Simulation summary

Within mBEEF, tetragonal CdAs2 (space group I4_122) is found to have a volume of 25.7 Å³/atom.

Within DD-RSH-CAM, BiCrCl6 (space group C2) (on the lattice of BiCrBr6) is found to have a largest spin moment on one atom of 3.046 μB.

monoclinic C6H2F4O2 (space group P2_1/c) (at 0.5 GPa) was studied in r²SCAN+rVV10, where its mean electron mass equals 0.60 m_e.

Within GGA-PBEsol, tetragonal ZrZnN2 (space group I4_1/amd) is found to have an energy of formation of -0.98 eV/atom.

cubic GaCr4Mo (space group F-43m) was studied in r²SCAN+rVV10, where its energy of formation equals 0.20 eV/atom.

orthorhombic SnAu3 (space group Pmmn) was studied in GGA-PBEsol, where its volume equals 18.5 Å³/atom.

Cu2ZnGeS2Se2 (space group Fmm2) was studied in GGA-PBEsol, where its energy of formation equals -0.40 eV/atom.

MgVO3 (space group Cmcm) (+2.4% biaxial strain in the (100) plane) was studied in mBJ, where its calculated band gap equals 3.30 eV.

monoclinic CrNbHfN3 (space group C2/m) was studied in GGA-PBEsol (remark: not the ground state), where its energy of formation equals -1.18 eV/atom.

Within HSE06 hybrid DFT, monoclinic InSn4AuSb4 (space group P2) (-1% uniaxial strain along [001]) is found to have a calculated band gap of 0.00 eV.

Co4N (space group Pm-3m) (+2% uniaxial strain along [001], other dimensions held) was studied in AM05+SOC, where its net moment equals 1.24 μB/atom.

Within r2SCAN meta-GGA, rhombohedral GaTa2C (space group R-3m) is found to have a bulk modulus of 196 GPa.

monoclinic HgAu2SiS3Se (space group Cm) was studied in r2SCAN meta-GGA (remark: without LO-TO splitting), where its top optical phonon equals 505 cm-1.

monoclinic W2MoHfO10 (space group Cm) was studied in PBEsol+DMFT, where its largest lasting moment of a d shell in the paramagnet equals 0.939 μB and its largest instantaneous moment of a d shell equals 1.722 μB.

Within GGA-PBEsol, Ir7Pb (space group Fm-3m) is found to have a longitudinal speed of sound in a polycrystal of 5.078 km/s, a transverse speed of sound in a polycrystal of 2.838 km/s and an elastic Debye temperature of 381.8 K.

Within PET-OMat-S (machine-learned potential), InAl2NP2 (space group P3m1) (remark: without LO-TO splitting) is found to have a top optical phonon of 675 cm-1.

Within rVV10, triclinic C22H4F8O2 (space group P-1) is found to have a lowest optical phonon at the zone centre (negative if imaginary) of 35.14 cm⁻¹.

tetragonal Ga2Al4IrCe (space group P4/mmm) was studied in GGA-PBEsol, where its elastic constant C44 equals 67.22 GPa, its Poisson's ratio (Hill average) equals 0.258, its longitudinal speed of sound in a polycrystal equals 5.284 km/s, its transverse speed of sound in a polycrystal equals 3.017 km/s and its elastic Debye temperature equals 380.6 K.

Within r2SCAN meta-GGA, tetragonal Rh2USi2 (space group I4/mmm) is found to have a net moment of 0.00 μB/atom.

Within r²SCAN+D3(BJ), Sb (space group C2/m) is found to have a mean distance from the Sb site to its 3 nearest neighbours of 2.911 Å.

Within rev-vdW-DF2, monoclinic Zr5S4Se6 (space group C2/m) is found to have a volume of 24.1 Å³/atom.

Within CHGNet 0.3.0 (machine-learned potential), orthorhombic CoGe2 (space group Cmce) (+2% uniaxial strain along [100], other dimensions held) is found to have an energy relative to the unstrained cell of 2.550 meV/atom and a uniaxial stress, positive in tension of 2.078 GPa.

monoclinic NbYSe4 (space group C2/c) was studied in MACE-MPA-0 (machine-learned potential), where its energy of formation equals -1.06 eV/atom.

When Cu4Pd (P42/m) is measured, the volume is 12.44 Å³/atom (diffraction). orthorhombic Cu4Pd (space group Immm) was studied in r2SCAN meta-GGA, where its volume equals 12.2 Å³/atom.

Ba2SrRuS6 (space group I4/m) was studied in r2SCAN meta-GGA, where its density of states within about 0.2 eV of the Fermi level equals 0.372 states/eV per atom and its largest spin moment on one atom equals 0.000 μB.

Within GGA-PBEsol, trigonal CsGeO6I (space group P312) is found to have an elastic constant C44 of 13.09 GPa, a Poisson's ratio (Hill average) of 0.299, a longitudinal speed of sound in a polycrystal of 4.455 km/s, a transverse speed of sound in a polycrystal of 2.387 km/s and an elastic Debye temperature of 310.1 K.

Within mTASK, rhombohedral Sr3Sb2O8 (space group R-3m) (remark: doubtful) is found to have a hole mass (harmonic mean over directions) of 3.666 m_e.

Experiment gives Nb3B4 (Immm) a = 3.137, b = 3.305, c = 14.82 Å (diffraction, on the paper's own axes) and a density of 7.3 g/cm³. Within r2SCAN meta-GGA, orthorhombic Nb3B4 (space group Immm) is found to have a lattice constant a of 3.145 Å, a lattice constant b of 3.302 Å, a lattice constant c of 14.10 Å, a density of 7.304 g/cm³ and a mean distance to the nearest neighbour of 2.071 Å.

triclinic C13H12Cl2N2OZn (space group P-1) (at 2 GPa) was studied in HSE06+D3, where its calculated band gap equals 3.01 eV.

cubic PbCuAgY (space group F-43m) was studied in DFT-LDA, where its volume equals 19.3 Å³/atom.

PtNi7B4 (space group Cmm2) was studied in PBEsol+DMFT, where its largest lasting moment of a d shell in the paramagnet equals 0.091 μB, its largest instantaneous moment of a d shell equals 1.045 μB and its mass enhancement of the quasiparticles equals 1.353.

Within r2SCAN meta-GGA, orthorhombic SnGaTi6 (space group Pmm2) is found to have a calculated band gap of 0.00 eV.